Compound	Space group	Case	measured	Theory	Remark	Result
ZrTiZnGa	I-4m2	-2.4% biaxial strain in the (001) plane	-	PET-OMat-S (machine-learned potential)	-	volume 17 Å³ per atom
Ni5Ag2Sn	I4/mmm	-	-	DFT-PBEsol	without LO-TO splitting	top optical phonon 258 cm⁻¹
Be2Mg5ZnS8	C2	-	-	hybrid DFT (HSE06)	-	computed band gap 4.5 eV
WAl8	I4/mmm	(001) biaxial strain, ε = -1%	-	PET-OMat-S (machine-learned potential)	-	volume 16 Å³ per atom
Ti2Nb3Ru5	P4/mmm	-	-	PET-MAD-S 1.6 (machine-learned potential)	-	lowest optical phonon at the zone centre (negative if imaginary) 54.36 cm⁻¹
Pt3Sn	Pmmn	-	Pt3Sn (Pm-3m): volume 16.00 Å³/atom (diffraction)	MACE-MPA-0 (machine-learned potential)	-	volume 17 Å³ per atom
D019 WIr3	P63/mmc	-	-	LDA (VWN)	-	computed band gap 0.0 eV
Ti3MoRu3Co	P4mm	-	-	MS-B86bl	-	net moment 0.3 μB per atom
C9H9ClN2O2	P-1	(001) biaxial strain, ε = +1.6%	-	r2SCAN+D3(BJ)-ATM	-	mean electron mass 2.71 electron masses
Rb2KHoF6	I4/m	-	-	CAM-B3LYP	-	computed band gap 10.3 eV
YIn2AlP4	I4/mmm	-	-	DFT (r2SCAN)	-	computed band gap 0.0 eV
rock-salt CsF	Fm-3m	-	-	TASK	-	mean electron mass 0.60 electron masses
Pb2Zn2SeTe3	P3m1	-	-	PBE0	-	computed smallest direct gap 2.518 eV
NiCuAsO	P4/nmm	-	-	PET-OMAD-S (machine-learned potential)	without LO-TO splitting	top optical phonon 563 cm⁻¹
C14H12N2S4	P-1	at 2 GPa	-	rVV10	without LO-TO splitting	top optical phonon 3156 cm⁻¹
Pu3Ga	P4mm	-	-	PET-OMat-S (machine-learned potential)	-	bulk modulus 51 GPa
Sc2Cu2Al	Immm	-	-	DFT (r2SCAN)	-	density 4.732 g/cm³; mean distance to the nearest neighbour 2.565 Å; lattice constant a 4.108 Å; lattice constant b 5.230 Å; lattice constant c 7.969 Å; mean distance from the Cu site to its 10 nearest neighbours 2.724 Å
Ga4As3N	Pm-3m	-	-	GFN1-xTB (tight binding)	-	volume 17 Å³ per atom
CdMnS2	Cm	-	-	DFT (LDA)	-	net moment 0.0 μB per atom
Nb3Al4	I4/mmm	-	-	PET-OMat-S (machine-learned potential)	-	lowest optical phonon at the zone centre (negative if imaginary) 93.31 cm⁻¹
SnGe4SiN8	Pm	+5.4% [100]/[010] shear strain	-	DFT-PBEsol	-	mean electron mass 0.26 electron masses
MgTl2Se4	P-42m	-	-	hybrid DFT (HSE06)	-	density 5.967 g/cm³; mean distance to the nearest neighbour 2.611 Å; lattice constant a 5.938 Å; lattice constant c 5.912 Å; mean distance from the Tl site to its 4 nearest neighbours 2.666 Å
LaPtInO6	P312	fixed LaPtAlO6 cell	-	OFR2	-	computed band gap 0.0 eV
ZrHf4Co	P4/mmm	+2.4% strain applied along the [001] axis	-	hybrid DFT (HSE06)	-	computed band gap 0.0 eV